First-principles data

Within r2SCAN, AlN (wurtzite), Zn content 25% and W content 8.33% of cation sites (stress-free, one quasi-random Al32Zn12W4N48 cell) (remark: not checked against measurements) is found to have a cell length a of 3.178 angstrom and a cell parameter c of 5.088 angstrom. Within LDA, oxygen-deficient Mg-doped rutile TiO2 (1 Ti-site Mg and 1 O vacancy in 8 f.u.) (lowest arrangement found, (110) film clamped to the lattice of IrO2, space group P1, the ideal rutile cell's axes a ≤ b) (remark: not checked against measurements; for one orientation of the dopants) is found to have an a-axis length of 4.454 angstrom, a unit cell parameter b of 4.456 angstrom, a unit-cell edge length c of 3.140 angstrom, a V/Z of 31.14 Å3 and a greatest deviation of any interaxial angle from 90° of 1.9 deg. rutile TiO2 with 1 Ta for Ti and 1 N for O in 8 formula units (lowest arrangement found, stress-free, space group Cm, the ideal rutile cell's axes a ≤ b) was studied in r²SCAN+rVV10 (remark: not checked against measurements), where its a-axis length equals 4.615 angstrom, its unit cell parameter b equals 4.615 angstrom, its unit-cell edge length c equals 2.978 angstrom, its V/Z equals 31.72 Å3 and its greatest deviation of any interaxial angle from 90° equals 0.3 deg. Mg/Ta co-doped rocksalt AlN with 33.3% Mg and 16.7% Ta on the cation sites (stress-free, one quasi-random Al24Mg16Ta8N48 cell) was studied in r²SCAN+rVV10 (remark: not checked against measurements), where its cell length a equals 4.212 angstrom. Within r²SCAN+rVV10, wurtzite Al0.67Sc0.33N with Hf on 12.5% of the cation sites and compensating vacancies on 4.17% of the cation sites (stress-free, one quasi-random Al24Sc16Hf6N48 cell) (remark: not checked against measurements) is found to have a cell length a of 3.386 angstrom and a cell parameter c of 4.786 angstrom. Within PBEsol, (Ga, Ta) co-doped rutile TiO2 with 1 Ga and 1 Ta on Ti sites in 16 formula units (lowest arrangement found, stress-free, space group Fmmm, the ideal rutile cell's axes a ≤ b) (remark: not checked against measurements; its symmetry isn't settled) is found to have an a-axis length of 4.601 angstrom, a unit cell parameter b of 4.601 angstrom, a unit-cell edge length c of 2.949 angstrom, a V/Z of 31.22 Å3 and a greatest deviation of any interaxial angle from 90° of 0.2 deg. AlN in the flat-layer P6_3/mmc-type hexagonal structure (planarity imposed), cation sites 18.8% occupied by Ge and 6.25% vacant for charge neutrality (stress-free, one quasi-random Al36Ge9N48 cell) was studied in r²SCAN+rVV10 (remark: not checked against measurements), where its cell length a equals 3.278 angstrom and its cell parameter c equals 4.230 angstrom. La2IrIn8 (P4/mmm) was studied in r2SCAN, where its cell length a equals 4.731 angstrom and its cell parameter along the c axis equals 12.405 angstrom. Experiment gives it a = 4.706, c = 12.312 Å (293 K, diffraction). ScCu2 (I4/mmm, #139) was studied in RPBE, where its cell length a equals 3.348 angstrom and its cell parameter along the c axis equals 8.4732 angstrom. a rutile TiO2 supercell (8 formula units) with 1 Hf substituting for Ti ((101) film clamped to the lattice of IrO2, space group P-1, the ideal rutile cell's axes) was studied in LDA (remark: not checked against measurements; for one orientation of the dopants), where its a-axis length equals 4.618 angstrom, its unit cell parameter b equals 4.440 angstrom, its unit-cell edge length c equals 2.967 angstrom, its V/Z equals 30.41 Å3 and its greatest deviation of any interaxial angle from 90° equals 1.2 deg. Within HSE06 (as a correction to r²SCAN forces), MgO (Fm-3m) is found to have a cell length a of 4.197 angstrom. When MgO (Fm-3m) is measured, a = 4.212 Å (rocksalt, quoted experiment). polar orthorhombic (Pca21) ZrO2 with Cd on 6.25% of the cation sites and compensating vacancies on 3.12% of the O sites (stress-free, one quasi-random Zr30Cd2O62 cell) was studied in r2SCAN (remark: not checked against measurements), where its cell length a equals 5.286 angstrom, its b-axis lattice parameter equals 5.071 angstrom and its cell parameter c equals 5.136 angstrom.